Calculated properties

Formula & Symmetry & Case & Functional & Remark & Result & expt. \\
\hline
Fr$_2$TaCl$_6$ & Fm$\bar{3}$m & Br dopant on a Cl site (BrCl), sublattice concentration 1/24 & r²SCAN & - & near-Fermi-level density of states (DOS, window half-width ≈ 0.4 eV) 0.842 states/eV per atom & - \\
FeSb2 & Pnnm & (010) surface, 6.4 Å film & r2SCAN+rVV10 & - & total magnetic moment per atom 0.61 Bohr magnetons per atom & - \\
SbAs$_3$ & Fdd2 & - & HSE06+D3(BJ) & doubtful: it includes the strain energy of another functional's geometry & mixing energy relative to Sb and As in the Imma structure 11.15 meV/atom & - \\
La5AgS8 & I-4 & neutral S vacancy (site 2 of 2), 28-atom cell & SCAN+rVV10 & - & theoretical largest eigenvalue gap in the neighborhood of the Fermi level 1.359 eV; theoretical highest occupied to lowest unoccupied eigenvalue gap 1.359 eV & - \\
vanadium(IV) oxide & I4$_1$/amd & - & PBEsol & - & V/N 10.6 Å³ per atom & VO2 (P21/c): volume = 9.84 Å³/atom (diffraction) \\
TiNbMoAl5 & P4/mmm & neutral Al-on-Mo antisite, 32-atom cell & LDA & - & near-Fermi-level density of states (DOS, window half-width ≈ 0.4 eV) 0.537 states/eV per atom & - \\
Ca4GeS5 & - & (100) film, about 9 Å thick (on the ordered crystal's own axes), with Pb for the outermost Ca & BLYP & - & E$_{vac}$ − E$_{CBM}$ 2.40 eV & - \\
ZrPd2Au & I4/mmm & - & PET-MAD-S 1.6 (machine-learned potential) & - & V/N 16.8 Å³ per atom & - \\
Ag$_{12}$Ga$_3$Sn & P4/mmm & neutral antisite Ag on the Ga sublattice (AgGa) (site 1 of 2), 32-atom supercell, referenced to the pure elements & BEEF-vdW & doubtful: it includes the strain energy of another functional's geometry & formation energy -0.14 eV & - \\
In$_3$Al$_5$N$_7$P & P3m1 & neutral antisite In on the Al sublattice (InAl) (site 5 of 5), 48-atom supercell & PBEsol & - & near-Fermi-level density of states (DOS, window half-width ≈ 0.4 eV) 0.154 states/eV per atom & - \\
SrY$_2$Ni$_4$Ga$_2$ & C2/m & (0 0 1) surface, 7.8 Å thick layer & PBEsol & - & theoretical energy band gap 0.00 eV & - \\
Co$_4$Ni$_3$Pt$_3$ & Cmmm & - & PBEsol & doubtful: it relaxed to a cell whose proportions differ from the given one's by over 8% & total magnetic moment per atom 1.01 Bohr magnetons per atom & - \\